{"compound": "ordered CuIn0.5Ga0.5Se2", "space_group": "I-4, No. 82", "system": "+4.5% shear strain between [001] and [100]", "method": "LAK", "remark": "doubtful: it includes the strain energy of another functional's geometry", "ΔE vs. the undeformed cell [meV per atom]": 6.252}
{"compound": "Pd3Au2CoSn2", "space_group": "Pmm2, No. 25", "method": "GGA-PBEsol", "remark": "not the ground state", "heat of formation [eV/atom]": -0.21}
{"compound": "ZrTa5C6", "space_group": "P-3m1", "method": "GGA-PBE", "density of states N(E) averaged over approximately E_F ± 0.4 eV [states/eV per atom]": 0.304}
{"compound": "orthorhombic InS", "space_group": "Pnnm", "system": "at 2 GPa", "method": "GGA-PBEsol", "V/N [Å³/atom]": 21.7, "lab value": "InS (Pnnm) at ambient pressure: volume = 23.29 Å³/atom (diffraction)"}
{"compound": "Ga4Al3As7", "space_group": "Cm, No. 8", "system": "+2.4% biaxial strain in the (100) plane, other dimensions held", "method": "PBE+D3", "calculated E_gap [eV]": 0.87}
{"compound": "ordered Hf0.25Zr0.75O2", "space_group": "P-42m, No. 111", "method": "rSCAN", "remark": "doubtful: it includes the strain energy of another functional's geometry", "ΔE vs. Amm2 order [meV per atom]": -0.077}
{"compound": "W3HfS4Se4", "space_group": "P-6m2, No. 187", "method": "r²SCAN", "density of states N(E) averaged over approximately E_F ± 0.4 eV [states/eV per atom]": 0.157}
{"compound": "Hf2ZrSiO8", "space_group": "I-4m2, No. 119", "system": "on the lattice of Hf2TiSiO8", "method": "LAK", "hole effective mass (harmonic mean over directions) [m_e]": 3.159}
{"compound": "PdNi6Al", "space_group": "P4/mmm, No. 123", "system": "+1.6% biaxial strain in the (001) plane", "method": "PET-OMat-S (machine-learned potential)", "ΔE vs. the undeformed cell [meV per atom]": 3.375, "average of the two in-plane principal stresses (tension taken as positive) [GPa]": 2.788}
{"compound": "Ti5Al2C3 MAX phase", "system": "-0.5% uniaxial strain along [0001]", "method": "PET-MAD-S 1.6 (machine-learned potential)", "ΔE vs. the undeformed cell [meV per atom]": 0.287, "stress along the uniaxial loading direction (positive for tension) [GPa]": -1.369}
{"compound": "zinc blende GaP", "system": "-1% biaxial strain in the (001) plane", "method": "GW (G₀W₀@PBE)", "calculated E_gap [eV]": 2.11, "lab value": "GaP (F-43m): band gap = 2.25 eV (p-type)"}
{"compound": "LiSbO2", "space_group": "Pmma, No. 51", "system": "+3% biaxial strain in the (001) plane", "method": "HSE06@PBE", "calculated E_gap [eV]": 2.40}
{"compound": "SmLaRh2Ni2", "space_group": "Imm2, No. 44", "system": "on the lattice of SmLaRh2Pt2", "method": "GGA-PBEsol", "density of states N(E) averaged over approximately E_F ± 0.2 eV [states/eV per atom]": 2.271, "spin polarization P close to the Fermi level [%]": 73.11, "maximum spin magnetic moment on a single atom [Bohr magnetons]": 5.409}
{"compound": "zinc blende CdTe", "system": "on the lattice of HgTe", "method": "PET-MAD-S 1.6 (machine-learned potential)", "remark": "without LO-TO splitting", "highest optical phonon frequency at Γ [1/cm]": 128, "lab value": "unstrained CdTe (F-43m): highest zone-centre phonon = 141 cm⁻¹ (Raman scattering)"}
{"compound": "ordered CdSn0.5Si0.5N2", "space_group": "Pc, No. 7", "system": "+3% shear strain between [010] and [001]", "method": "WC", "hole effective mass (harmonic mean over directions) [m_e]": 0.410}
{"compound": "RhCo", "space_group": "P3m1, No. 156", "method": "PET-OMat-S (machine-learned potential)", "remark": "not the ground state", "softest optical mode frequency at q = 0 (negative if unstable) [1/cm]": 90.12}
{"compound": "Cu6SnMoS8", "space_group": "Pm, No. 6", "system": "+1% biaxial strain in the (001) plane, other dimensions held", "method": "GGA-PBEsol", "ΔE vs. the undeformed cell [meV per atom]": 1.942, "average of the two in-plane principal stresses (tension taken as positive) [GPa]": 1.876}
{"compound": "Ca2NF", "space_group": "P-3m1, No. 164", "method": "LDA", "heat of formation [eV/atom]": -2.44}
{"compound": "CdSiAs2", "space_group": "P3m1, No. 156", "system": "at 3 GPa", "method": "PBE+D3(BJ)", "calculated E_gap [eV]": 0.00, "lab value": "CdSiAs2 (chalcopyrite, I-42d) at ambient pressure: band gap = 1.55 eV (at Γ)"}
{"compound": "cubic Cs3AlF6", "system": "+1% uniaxial strain along [110], other dimensions held", "method": "GGA-PBEsol", "average nearest-neighbour interatomic distance [Å]": 2.215, "distance from cesium to the closest atom in its first coordination shell [Å]": 2.783, "first-shell Cs bond distance (max.) [Å]": 3.329}
{"compound": "ordered HfSn0.5Si0.5O4", "space_group": "I-4m2, No. 119", "system": "-3% biaxial strain in the (001) plane", "method": "LAK", "calculated E_gap [eV]": 4.29}
{"compound": "Ni2Ge", "space_group": "P6_3/mmc, No. 194", "method": "GGA-PBE", "V/N [Å³/atom]": 11.9}
{"compound": "tetragonal K2SnCl6", "method": "PBE0@PBE", "calculated minimum direct energy gap [eV]": 4.829}
{"compound": "TaSnS2Se2", "space_group": "P-6m2", "method": "WC", "calculated E_gap [eV]": 0.00}